Simulation summary

triclinic MgO7S2 in P-1, #2, (01-1) surface plane by DFT (r2SCAN) -> ionization energy 8.8 eV
orthorhombic FeGaMn in Pnma, #62, (210) surface plane, slab: large by RPBE -> Ead of N using RPBE -0.75 eV, Ead of O using RPBE -0.43 eV, RPBE adsorption energy difference E_ads(N) − E_ads(O) -0.32 eV
B20 CrSi by DFT (PBEsol) -> D_calc 5.65 g/cc, decomposition energy ΔEd (compound minus competing phases) 81 meV/atom, total density of states (TDOS) at EF 1.07 per eV per atom [experiment: density = 5.42 g/cm³ (cubic)]
Y2Ir2O7 in Fd-3m by DFT (PBEsol) -> shear modulus 82 GPa, elastic modulus 218 GPa
hexagonal Fe6Ge2Si in P-62m, #189 by DFT (r2SCAN) -> bulk modulus K 175 GPa
Mn15Ni16Ru in Fm-3m, (111) surface by DFT (r2SCAN) -> surface energy σ 2.2 J/m2
1T-CS2Ta2, (0001) surface plane by vdW-DF-cx -> vacuum work function 5.5 eV
tetragonal CIn2Ir2Ni4 in P4/mmm, #123 by DFT (r2SCAN) -> calculated band gap 0.0 eV
cubic Cd3Se4Zn in P-43m, #215 by r²SCAN+rVV10 -> elongation of the crystal's equilibrium form 1, flatness of the equilibrium crystal habit 1, Wulff area fraction of the main facet family 96.2 %, area-averaged γ of the equilibrium crystal shape (ECS) 0.49 J/m2, E_form (5 nm NP) -0.636 eV per atom, sphericity Ψ of the equilibrium particle shape 0.92
triclinic Cd16N32Si15Tc in P1, #1 by DFT (r2SCAN) -> atomic volume 12 Å³/atom
RbCdBi in P4/nmm by r²SCAN+rVV10 -> bulk modulus K 22 GPa
Rb3PaSe4 in Cmmm by r²SCAN+rVV10 -> heat of formation -1.5 eV per atom
rhombohedral ClIPt in R-3m, #166, (10-10) surface plane by r²SCAN+rVV10 -> surface energy σ 0.2 J/m2
Pd4Sn in Cmmm by DFT (r2SCAN) -> surface energy of the most stable facet and termination 0.96 J/m2, WF of the most easily formed facet in its most stable termination 4.73 eV
tetragonal CaNbPd6 in P4/mmm, #123, (113) surface plane by DFT (r2SCAN) -> vacuum work function 4.1 eV
orthorhombic IrSr3 in Cmcm, #63 by r²SCAN+rVV10 -> shear modulus 13 GPa, elastic modulus 34 GPa
tetragonal Co2Th2Tl in P4/mbm, #127 by DFT (r2SCAN) -> bulk modulus K 105 GPa
tetragonal Hf3O10Sr4 in I4/mmm, #139 by G₀W₀@r²SCAN -> calculated Eg^QP (G₀W₀) 6.01 eV
hexagonal O4PSm by r²SCAN+rVV10 -> shear modulus 60 GPa, elastic modulus 152 GPa [experiment: O4PSm (P21/c): shear modulus = 62 GPa (polycrystal), Young's modulus = 160 GPa (polycrystal)]
2H-GaSb by r²SCAN+rVV10 -> atomic volume 28 Å³/atom
monoclinic AuBa3Ir in P21/m, #11, (102) surface plane by DFT (r2SCAN) -> surface energy σ 0.3 J/m2
orthorhombic AlGaN2 in Pna21, #33 by r²SCANh -> atomic volume 11 Å³/atom
orthorhombic La3O6V in Cmc21, #36 by hybrid DFT (HSE06) (remark: the magnetic order is undecided) -> total magnetic moment per atom 0.2 μB/atom
B2 FeRh in Pm-3m, #221, (110) surface plane by RPBE -> Ead of C using RPBE 1.84 eV